YAuPb (space group P63/mmc); r²SCAN+rVV10; density of states within about 0.2 eV of the Fermi level 0.560 states/eV per atom
L12 Fe3Ga (space group Pm-3m), uniaxial strain ε = -0.75% along [111]; optPBE-vdW; density of states within about 0.2 eV of the Fermi level 0.530 states/eV per atom; mean Fermi velocity 2.742 10⁵ m/s; spin polarisation near the Fermi level -27.88 %; largest spin moment on one atom 2.352 μB; energy relative to the unstrained cell 0.666 meV/atom; uniaxial stress, positive in tension -2.108 GPa [experimental value: unstrained Fe3Ga (Fm-3m): ordered moment = 1.7 μB (for Fe)]